Computed values

TaWC2 (R-3m), +3.6% uniaxial strain along [0001] | DFT-PBE | strain averaged over the two transverse directions: -1.028 %
monoclinic ordered In<sub>0.5</sub>Al<sub>0.25</sub>Ga<sub>0.25</sub>N (Cm, #8), +1% (100) biaxial strain | PET-OMat-S (machine-learned potential) | energy relative to the unstrained structure: 2.520 meV atom⁻¹ | avg. in-plane stress (+ = tension): 2.951 GPa
β-lithium metatitanate (C2/c, #15), +2% (100) biaxial strain | rigid-ion Morse (force field) | atomic volume: 9.3 Å3/atom [lab value: unstrained Li2TiO3 (C2/c): volume = 8.86 Å³/atom (diffraction)]
rhombohedral aluminium carbide, +3.6% (11-20) biaxial strain | WC (remark: doubtful) | conduction-band effective mass: 0.35 m_0
hexagonal WCrTe<sub>4</sub> (P-6m2, #187) | rev-vdW-DF2 | atomic volume: 25.5 Å3/atom
hexagonal TiGe (P6<sub>3</sub>/mmc, #194) | WC | average DOS within approximately ±0.2 eV of the Fermi level: 0.310 states/eV per atom | ⟨v<sub>F</sub>⟩: 3.087 10⁵ m/s
monoclinic ordered In<sub>2</sub>S<sub>2.5</sub>Se<sub>0.5</sub> (C2, #5), +2.4% (010) biaxial strain | DFT-PBE | a: 11.93 Å | b: 6.534 Å | cell parameter along the c axis: 7.377 Å | mass density: 4.839 g/cm³ | mean nearest-neighbour (NN) spacing: 2.602 Å | d<sub>min</sub>(Se–first shell): 2.766 Å
tetragonal ordered Hf<sub>0.5</sub>Zr<sub>0.25</sub>Ti<sub>0.25</sub>S<sub>2</sub> (I-4, #82) | DFT-PBE | hole eff. mass (directional harmonic avg.): 0.509 m_0
tetragonal La<sub>3</sub>Sc<sub>3</sub>Tl<sub>2</sub>C<sub>2</sub> (P-4m2, #115) | DFT-PBEsol | a: 4.805 Å | cell parameter along the c axis: 9.822 Å | mass density: 7.208 g/cm³ | mean nearest-neighbour (NN) spacing: 2.555 Å
monoclinic CuMn<sub>2</sub>SbSe<sub>4</sub> (Cm, #8) | DFT (LDA) | maximum local spin moment: 3.734 Bohr magnetons
tetragonal zirconium oxide sulfide | DFT-PBE (remark: doubtful) | average ε<sub>∞</sub>: 10.27 | n<sub>avg</sub> (long-wavelength limit, mean over directions): 3.205
zinc-blende ZnTe | DFT (LDA) | bulk modulus B: 54 GPa [lab value: bulk modulus = 52.8 GPa (zincblende, low-temperature limit)]
orthorhombic TiCr<sub>2</sub>NbO<sub>8</sub> (Cmmm, #65), lattice fixed to that of TiRu<sub>2</sub>NbO<sub>8</sub> | DFT (r2SCAN) | magnetic moment per atom: 0.42 μB per atom
cubic indium(III) phosphide (F-43m, #216), +1% (001) biaxial strain | DFT-PBE (remark: without LO-TO splitting) | ω<sub>max</sub>(Γ): 280 1/cm [lab value: unstrained InP (zinc blende (B3), F-43m): highest zone-centre phonon = 306.9 cm⁻¹ (confocal micro-Raman)]
cubic K<sub>3</sub>InF<sub>6</sub> (Fm-3m, #225) | DFT (r2SCAN) | conduction-band effective mass: 0.58 m_0
tetragonal hafnium silicon telluride (P4/nmm, #129), ε = +3% along [110], all other strain components zero | DFT (LDA) | average DOS within approximately ±0.2 eV of the Fermi level: 0.176 states/eV per atom
rhombohedral ordered Hf<sub>0.5</sub>Zr<sub>0.5</sub>Se<sub>2</sub> (R-3m, #166) | DFT-PBEsol | atomic volume: 21.1 Å3/atom
monoclinic TiPt<sub>3</sub>Si<sub>4</sub> (Pm, #6) | DFT (r2SCAN) | formation energy: -0.63 eV per atom
ordered Mg<sub>0.5</sub>Cd<sub>0.5</sub>Cl<sub>2</sub>, free-standing 2D crystal, uniaxial strain of -2% in the sheet plane, transverse to the shortest primitive vector | PBE+D3(BJ) | VBM depth below vacuum: 7.88 eV
tetragonal ordered In<sub>0.25</sub>Ga<sub>0.25</sub>Al<sub>0.5</sub>Sb (P-4m2, #115) | DFT-PBE | bulk modulus B: 45 GPa
AlGa5N6 (Cm) | DFT-PBE | average distance from the Al site to its 4 nearest neighbors: 1.916 Å
fluorite hafnium dioxide | PET-MAD-S 1.6 (machine-learned potential) | E − E(Pca21): 60.49 meV atom⁻¹
rhombohedral WSTe (R3m, #160) | r²SCAN+rVV10 | theoretical direct gap E<sub>g</sub>,dir: 1.627 eV
monoclinic CoRuGeSi (P2<sub>1</sub>, #4), lattice fixed to that of CoNiGeSi | DFT (LDA) | average DOS within approximately ±0.2 eV of the Fermi level: 0.795 states/eV per atom | maximum local spin moment: 0.000 Bohr magnetons
trigonal ordered W<sub>0.5</sub>Mo<sub>0.5</sub>Se<sub>0.5</sub>TeS<sub>0.5</sub> (P3m1, #156), +1% (0001) biaxial strain | DFT (r2SCAN) | hole eff. mass (directional harmonic avg.): 0.910 m_0
VPtNi (Imm2) | DFT (r2SCAN) (remark: doubtful: it includes the strain energy of another functional's geometry) | formation energy: -0.45 eV per atom
hexagonal LaGa<sub>2</sub> (P6/mmm, #191), lattice fixed to that of LaCu<sub>2</sub> | DFT-PBEsol | mean nearest-neighbour (NN) spacing: 2.678 Å | average distance from the Ga site to its 3 nearest neighbors: 2.465 Å
FeNi2O3 (P-3m1), +0.8% biaxial strain in the (10-10) plane | DFT-PBE (remark: not the ground state) | theoretical band gap: 0.00 eV
BiSbS<sub>3</sub>, free-standing 2D crystal, uniaxial strain of +0.75% in the sheet plane, transverse to the shortest primitive vector | DFT (r2SCAN) (remark: doubtful) | electron affinity: 5.19 eV
layered LiCoO2 (R-3m) | DFT-PBEsol | conduction-band effective mass: 1.53 m_0
monoclinic WPtSe<sub>2</sub>Te<sub>2</sub> (P2/m, #10) | HSEsol | theoretical band gap: 0.00 eV
monoclinic TiTa<sub>2</sub>W<sub>2</sub>Cr (C2/m, #12) | DFT-PBEsol | formation energy: -0.06 eV per atom